Calculated properties

Experiment gives unstrained ZnAl2O4 (Fd-3m) a highest zone-centre phonon of 758 cm⁻¹ (single crystal, Raman). We ran rigid-ion Morse (force field) on ZnAl2O4 spinel [Fd-3m] (-1.5% uniaxial strain along [110]) (remark: without LO-TO splitting) and found that its ω_max(Γ) is 967 cm^-1.
When HfRuI6 [P-31m] (+0.75% biaxial strain in the (0001) plane) is calculated with HSE06+D3 (remark: without LO-TO splitting), the ω_max(Γ) is 208 cm^-1.